First-principles data

[DFT-r2SCAN] AgK4RbO2Te [P4/mmm, #123]: calculated density = 3.056 g cm⁻³, average nearest-neighbor distance ⟨dNN⟩ = 2.586 Å, unit-cell edge length a = 5.377 Å, lattice parameter c = 9.573 Å, mean nearest-neighbour (NN) distance of rubidium for a coordination number of 2 = 2.779 Å, mean nearest-neighbour (NN) distance of potassium for a coordination number of 2 = 2.706 Å
[PET-OMat-S (machine-learned potential)] TiNi2Ga [P4/mmm]: formation energy per atom = -0.4 eV atom⁻¹ [observed: TiNi2Ga (Fm-3m): formation enthalpy = -170 kJ/mol, or -0.441 eV per atom (give or take 0.023, by high-temperature direct reaction calorimetry)]
[DFT-r2SCAN] AlGa2P3 [I-4m2, #119], at 1.5 GPa: volume strain εV = -1.614 %
[r2SCAN+SOC] AlInLi2S2Se2 [P1, #1]: hole effective mass (harmonic mean over directions) = 0.705 m₀
[r2SCAN+SOC] Nb2W2Si7Ge [I4mm, #107]: atomic volume = 14 Å³/atom
[DFT-HSE06] TaNSe [C2/m, #12]: formation energy per atom = -0.8 eV atom⁻¹
[HISS] Al2InSc2N5 [C2/m, #12], -1% biaxial strain in the (001) plane: theoretical energy gap = 3.7 eV
[DFT-HSE06] Sn2InTe3 [C2/m, #12]: D(E) averaged from about 0.4 eV below to about 0.4 eV above EF = 0.306 states/eV per atom
[r2SCAN+D4] GaCd2AgSe4 [Pmn2_1, #31], on the lattice of AgCd2GaS4: theoretical energy gap = 1.4 eV [observed: unstrained GaCd2AgSe4 (Pmn21): band gap = 1.7 eV (293 K, optical absorption edge)]
[PET-OMAD-S (machine-learned potential)] SrBa2SO6 [Fm-3m, #225]: bulk elastic modulus = 120 GPa
[DFT-r2SCAN] PdPt2Cr [P4/mmm, #123]: atomic volume = 15 Å³/atom
[DFT-r2SCAN] Be2SnSiP4 [I-4]: formation energy per atom = -0.4 eV atom⁻¹
[PET-OMAD-S (machine-learned potential)] Sc2AsN [P4/mmm, #123] (remark: doubtful: the cell and its end members may not have kept one structure): ΔH_mix relative to ScN (Fm-3m) and ScAs (Fm-3m) = 553.4 meV atom⁻¹
[DFT-HSE06] AuAg3Ca4P4 [Imm2, #44]: theoretical energy gap = 0.4 eV
[GFN1-xTB (tight binding)] GeSi5 [I-4m2, #119], -3% uniaxial strain along [110]: atomic volume = 22 Å³/atom
[DFT-r2SCAN] ZnLi2Br2Cl2 [Cmm2, #35]: static dielectric constant ε0 = 5